Calculated properties

| Crystal | Space group | Case | Functional | Remark | Result | observed |
|---|---|---|---|---|---|---|
| CoNaKO2 | Cccm, #66 | - | PBE+U | - | largest spin moment on one atom 2.580 μB | - |
| IrTiSr2O6 | I4/m, #87 | - | DFT (PBEsol) | - | formation energy -2.52 eV per atom | - |
| rock-salt hafnium carbide | Fm-3m, #225 | - | SevenNet-0 (machine-learned potential) | - | volume 12.6 Å³ per atom | - |
| Cd2SeTe | R3m, #160 | +1% (0001) biaxial strain | DFT (PBE) | - | lattice constant a 4.578 Å; lattice constant c 22.03 Å; density 5.375 g/cm³; mean distance to the nearest neighbour 2.738 Å; shortest distance from Te to its first shell of neighbours 2.835 Å; longest distance from Te to its first shell of neighbours 2.864 Å | - |
| B2 ruthenium aluminide | - | pressure: 7.5 GPa | r2SCAN meta-GGA | - | volume 12.9 Å³ per atom | RuAl (Pm-3m) at ambient pressure: volume = 13.39 Å³/atom (diffraction) |
| Zn3Mn | Pm-3m, #221 | - | DFT-LDA | not the ground state | density of states within about 0.2 eV of the Fermi level 0.523 states/eV per atom; mean Fermi velocity 5.074 10⁵ m/s; spin polarisation near the Fermi level -16.35 %; largest spin moment on one atom 2.802 μB; Poisson's ratio (Hill average) 0.274; longitudinal speed of sound in a polycrystal 4.974 km/s | Zn3Mn (α): ordered moment = 2.5 μB (for Mn, neutron diffraction) |
| MoHf3S8 | P-3m1, #164 | - | rev-vdW-DF2 | doubtful: it includes the strain energy of another functional's geometry | formation energy -1.50 eV per atom | - |
| NbTaLi2O6 | C2, #5 | - | DFT (PBEsol) | - | lattice constant a 5.040 Å; lattice constant b 9.594 Å; lattice constant c 5.045 Å; density 5.350 g/cm³; mean distance to the nearest neighbour 1.978 Å | - |
| GaNaS2 | I4/mcm, #140 | - | r2SCAN meta-GGA | - | volume 20.2 Å³ per atom | - |
| fluorite-type cobalt disilicide | - | - | DFT (PBE) | - | volume 12.8 Å³ per atom | volume = 12.87 Å³/atom (diffraction) |
| ZnSn2Te3 | P-3m1, #164 | - | DFT (PBE) | - | formation energy -0.22 eV per atom | - |
| barium selenate | F-43m, #216 | - | MACE-MPA-0 (machine-learned potential) | - | volume 18.7 Å³ per atom | BaSeO4 (Pnma): volume = 15.63 Å³/atom (293 K, diffraction) |